Simulation summary

Calculations on SrSeO4 (I4_1/a) (-2.25% biaxial strain in the (001) plane) with DFT (PBEsol) (remark: without LO-TO splitting) yield a highest phonon wavenumber at q = 0 (without LO–TO splitting) of 864 cm-1.

Calculations on PbTi2SnO6 (Amm2) (+3.6% biaxial strain in the (001) plane) with DFT (r2SCAN) (remark: without LO-TO splitting) yield a highest phonon wavenumber at q = 0 (without LO–TO splitting) of 839 cm-1.

Calculations on BiSbGeO5 (Cm) (+2.4% uniaxial strain along [001]) with DFT (r2SCAN) (remark: without LO-TO splitting) yield a highest phonon wavenumber at q = 0 (without LO–TO splitting) of 895 cm-1.

Calculations on CaZn2TeO6 (R3) with DFT (r2SCAN) (remark: without LO-TO splitting) yield a highest phonon wavenumber at q = 0 (without LO–TO splitting) of 718 cm-1.

Calculations on intermetallic CuGa7 (Fm-3m) (on the lattice of AgGa7) with HSE12 (remark: without LO-TO splitting) yield a highest phonon wavenumber at q = 0 (without LO–TO splitting) of 162 cm-1.

With DFT (PBEsol), we obtain for Heusler Co2MnGa (-2% biaxial strain in the (111) plane) (remark: without LO-TO splitting) a highest phonon wavenumber at q = 0 (without LO–TO splitting) of 295 cm-1. Experimentally, Co2MnGa (Fm-3m) has a highest zone-centre phonon of 260 cm⁻¹ (film, room-temperature infrared reflectance and transmittance).

Calculations on Mg2Al3InO8 (Cm) (on the lattice of Mg2Al3GaO8) with DFT (r2SCAN) (remark: without LO-TO splitting) yield a highest phonon wavenumber at q = 0 (without LO–TO splitting) of 854 cm-1.

Calculations on ZrTi2Pd (P4/mmm) with DFT (PBEsol) (remark: without LO-TO splitting) yield a highest phonon wavenumber at q = 0 (without LO–TO splitting) of 257 cm-1.

With MACE-MPA-0 (machine-learned potential), we obtain for the tantalum zirconium carbide Ta5ZrC3 (P3m1) (remark: without LO-TO splitting) a highest phonon wavenumber at q = 0 (without LO–TO splitting) of 560 cm-1.

With DFT (r2SCAN), we obtain for the cobalt aluminum lead silicide Co2Al2PbSi (Imma) (on the lattice of Co2Al2SiGe) (remark: without LO-TO splitting) a highest phonon wavenumber at q = 0 (without LO–TO splitting) of 480 cm-1.

With DFT (r2SCAN), we obtain for CrB-type NbB (Cmcm) (-1.6% biaxial strain in the (001) plane) (remark: without LO-TO splitting) a highest phonon wavenumber at q = 0 (without LO–TO splitting) of 592 cm-1.

Calculations on Gd3ScO (Pm-3m) (+2.4% biaxial strain in the (001) plane, other dimensions held) with DFT (PBEsol) (remark: not the ground state; without LO-TO splitting) yield a highest phonon wavenumber at q = 0 (without LO–TO splitting) of 301 cm-1.